DFT results

At the r2SCAN+rVV10 level, Sc2C3N6 in R-3c shows a shear modulus of 30 GPa and a modulus of elasticity of 80 GPa.
According to r2SCAN+rVV10, TbS2 in P21/c has a shear modulus of 52 GPa and a modulus of elasticity of 131 GPa.
According to DFT-r2SCAN, perovskite HfSrS3 has a shear modulus of 43 GPa and a modulus of elasticity of 110 GPa.
At the DFT-r2SCAN level, Ti5HfN5 in Cm shows a shear modulus of 153 GPa and a modulus of elasticity of 378 GPa.
At the DFT-r2SCAN level, Bi2Ba2CsO7 in I4/mmm shows a shear modulus of 54 GPa and a modulus of elasticity of 136 GPa.
According to DFT-r2SCAN, pyrite-type RhTe2 has a shear modulus of 56 GPa and a modulus of elasticity of 141 GPa.
According to DFT-r2SCAN, Ti3Mn2Cd in P4/mmm has a shear modulus of 57 GPa and a modulus of elasticity of 150 GPa.
At the r2SCAN+U level, NaTiF4 in Pbcn shows a shear modulus of 24 GPa and a modulus of elasticity of 63 GPa.
At the DFT-r2SCAN level, YSi2 in Cmmm shows a shear modulus of 57 GPa and a modulus of elasticity of 140 GPa.
According to r2SCAN+rVV10, B2 AuY has a shear modulus of 36 GPa and a modulus of elasticity of 97 GPa.
According to DFT-r2SCAN, Mo2C in P-31m has a shear modulus of 155 GPa and a modulus of elasticity of 399 GPa. Measurements on Mo2C (Pbcn) find a shear modulus of 139 GPa (ultrasonic pulse-echo). Measurements on Mo2C (β, hcp, P63/mmc) find a Young's modulus of 533 GPa.
According to DFT-r2SCAN, dolomite CaMg(CO3)2 in R-3 has a shear modulus of 48 GPa and a modulus of elasticity of 123 GPa. In experiments on CaMg(CO3)2 (R-3), the shear modulus is 45.7 GPa (dolomite, single crystal, 298 K, isotropic average) and the Young's modulus is 116.6 GPa (dolomite).